Calculated properties

Compound, Space group, Case, Method, Result, measured
SnGeSi14, P-42m, -, PBE, lattice constant a 5.556 Å; lattice constant c 11.11 Å; density 2.830 g/cm³; mean distance to the nearest neighbour 2.392 Å, -
trigonal Bi3 S2 Sb3 Se4, "P3m1, trigonal", at 3 gigapascals, r²SCAN+D3(BJ), lattice constant a 4.049 Å; lattice constant c 22.10 Å; density 7.262 g/cm³; mean distance to the nearest neighbour 2.814 Å; shortest distance from Se to its first shell of neighbours 2.795 Å; longest distance from Se to its first shell of neighbours 3.038 Å, -
orthorhombic Al2 As1 P1, "Pmn2_1, orthorhombic", "biaxial ε∥ = +0.8%, (001) plane", PBEsol, lattice constant a 3.966 Å; lattice constant b 6.869 Å; lattice constant c 6.432 Å; density 3.030 g/cm³; mean distance to the nearest neighbour 2.401 Å; shortest distance from Al to its first shell of neighbours 2.381 Å, -
orthorhombic tantalum(V) oxide, "Pmm2, orthorhombic", at 20 gigapascals, LDA, lattice constant a 3.703 Å; lattice constant b 7.002 Å; lattice constant c 6.070 Å; density 9.324 g/cm³; mean distance to the nearest neighbour 1.891 Å; shortest distance from O to its first shell of neighbours 1.871 Å, Ta2O5 (orthorhombic) at ambient pressure: density = 8.02 g/cm³ (theoretical density)
tetragonal Fe2 Hf1 In1 Sb1, "I4mm, tetragonal", -, PBE, lattice constant a 3.748 Å; lattice constant c 13.49 Å; density 9.231 g/cm³; mean distance to the nearest neighbour 2.702 Å, -
cubic Co3 Fe1, "Pm-3m, cubic", -, PBE, lattice constant a 3.542 Å; density 8.694 g/cm³; mean distance to the nearest neighbour 2.505 Å, -
rhombohedral C3 Ge5 Si2, "R3m, rhombohedral", -, PBE, lattice constant a 3.470 Å; lattice constant c 44.66 Å; density 4.873 g/cm³; mean distance to the nearest neighbour 2.068 Å; shortest distance from Si to its first shell of neighbours 1.891 Å; longest distance from Si to its first shell of neighbours 2.070 Å, -
antiperovskite Fe3GaN, -, non-spin-polarized, PBE, lattice constant a 3.727 Å; density 8.059 g/cm³; mean distance to the nearest neighbour 2.018 Å, "Fe3GaN (Pm-3m): a = 3.797 Å (powder, X-ray diffraction)"
Co2Si, P63/mmc, at 16 GPa, PBEsol, lattice constant a 3.783 Å; lattice constant c 4.724 Å; density 8.280 g/cm³; mean distance to the nearest neighbour 2.243 Å; shortest distance from Co to its first shell of neighbours 2.184 Å; longest distance from Co to its first shell of neighbours 2.483 Å, "Co2Si (C37, Pnma) at ambient pressure: density = 7.28 g/cm³"
tetragonal Ge5 Si3 Sn2, "I-4m2, tetragonal", uniaxially strained by -0.8% along [110], PBEsol, lattice constant a 4.059 Å; lattice constant c 28.92 Å; density 4.774 g/cm³; mean distance to the nearest neighbour 2.459 Å; shortest distance from Sn to its first shell of neighbours 2.594 Å; longest distance from Sn to its first shell of neighbours 2.594 Å, -
PbZnSe2, R3m, at 1.5 GPa, PBEsol, lattice constant a 4.008 Å; lattice constant c 24.17 Å; density 6.380 g/cm³; mean distance to the nearest neighbour 2.535 Å; shortest distance from Pb to its first shell of neighbours 2.800 Å; longest distance from Pb to its first shell of neighbours 2.800 Å, -
rhombohedral Al2 Bi1 P1, "R3m, rhombohedral", "biaxial ε∥ = -0.75%, (11-20) plane", PBE, lattice constant a 4.180 Å; lattice constant c 20.62 Å; density 4.662 g/cm³; mean distance to the nearest neighbour 2.478 Å; shortest distance from P to its first shell of neighbours 2.378 Å; longest distance from P to its first shell of neighbours 2.511 Å, -
SnSiO4, Cmmm, +1.2% biaxial strain in the (010) plane, PBEsol, lattice constant a 6.354 Å; lattice constant b 6.419 Å; lattice constant c 2.992 Å; density 5.738 g/cm³; mean distance to the nearest neighbour 1.863 Å; shortest distance from O to its first shell of neighbours 1.792 Å, -
hexagonal Nb1 S8 W3, "P-6m2, hexagonal", uniaxially strained by -1% along [0001], PBE+D3(BJ), lattice constant a 3.189 Å; lattice constant c 23.85 Å; density 7.122 g/cm³; mean distance to the nearest neighbour 2.420 Å; shortest distance from W to its first shell of neighbours 2.412 Å; longest distance from W to its first shell of neighbours 2.413 Å, -
tetragonal C2 Nb1 Ti1, "P4/mmm, tetragonal", "biaxial ε∥ = +4.5%, (001) plane", PBEsol, lattice constant a 3.239 Å; lattice constant c 4.300 Å; density 6.066 g/cm³; mean distance to the nearest neighbour 2.150 Å; shortest distance from C to its first shell of neighbours 2.150 Å; longest distance from C to its first shell of neighbours 2.290 Å, -
trigonal S1 Se1 Sn1, "P3m1, trigonal", -, PBE+D3(BJ), lattice constant a 3.751 Å; lattice constant c 11.85 Å; density 5.283 g/cm³; mean distance to the nearest neighbour 2.656 Å, -